B3 aluminum antimonide, under 4 GPa; DFT-PBEsol; GH 28.55 GPa; Young's modulus (Voigt–Reuss–Hill average) 75.50 GPa; c11 96.16 GPa; c12 58.09 GPa; c44 37.47 GPa; vs lab value: AlSb (F-43m) at ambient pressure: C11 87.7 GPa, C12 44.27 GPa (single crystal, 300 K), C44 41.6 GPa (300 K); AlSb (zincblende, F-43m) at ambient pressure: shear modulus 31.1 GPa (isotropic polycrystal average), Young's modulus 79.4 GPa (isotropic polycrystal average)
B6 Nb1 Zr2 (R-3m); DFT-PBEsol; V/N 10 Å3/atom
fcc gold; DFT-PBE; average DOS within approximately ±0.2 eV of the Fermi level 0.285 states/eV per atom; Fermi velocity averaged over the Fermi surface 13.65 10⁵ m/s; direction-averaged Drude plasma frequency 8.817 eV; product of resistivity and electron mean free path, averaged over directions 8.745 10⁻¹⁶ Ω m²; vs lab value: plasma energy 8.6 eV (Drude fit to optical data)
CuRu3Al2 (P-3m1); DFT-PBEsol; formation energy -0.3 eV/atom